Simulation summary

According to DFT-r2SCAN, GaSrSi [P-6m2, hexagonal] has a density of 4.30 g/cm³, an energy above competing phases of -4 meV/atom, a cohesive energy of 3.65 eV/atom and a states at Fermi level of 0.32 per eV per atom.
According to r2SCAN+rVV10, Ca2Ge [P63/mmc] has a density of 3.25 g/cm³, an energy above competing phases of 54 meV/atom, a cohesive energy of 3.51 eV/atom and a states at Fermi level of 0.06 per eV per atom.
According to r2SCAN+rVV10, ReRbO2Cl4 [C2, monoclinic] (no spin) has a volume of 24 Å³/atom.
According to r2SCAN+rVV10, V2BeO6 [C2/c, monoclinic] has a density of 2.91 g/cm³, an energy above competing phases of 18 meV/atom and a cohesive energy of 6.03 eV/atom.
According to vdW-DF-cx, NbOBrCl [C2] has a volume of 22 Å³/atom.
According to r2SCAN+rVV10, LaOS [C2/m, monoclinic] has a volume of 19 Å³/atom. When LaOS (Cmce) is measured, the volume is 19.43 Å³/atom (diffraction).
According to DFT-r2SCAN, Y2Pd2In [P4/mbm] has a spin polarisation of the current, negative for the minority spin of 0.0 %, a lowest plasma frequency of any direction of 3.15 eV, a highest plasma frequency of any direction of 4.30 eV, a resistivity times mean free path of 19.5 10⁻¹⁶ Ω m², a resistivity times mean free path, along the best axis of 14.8 10⁻¹⁶ Ω m² and a resistivity times mean free path, along the worst axis of 23.1 10⁻¹⁶ Ω m².
At the r2SCAN+rVV10, averaged at 300 K level, GaZn2NaTe4 [I-42m, tetragonal] shows a mean hole mass of 0.69 mₑ.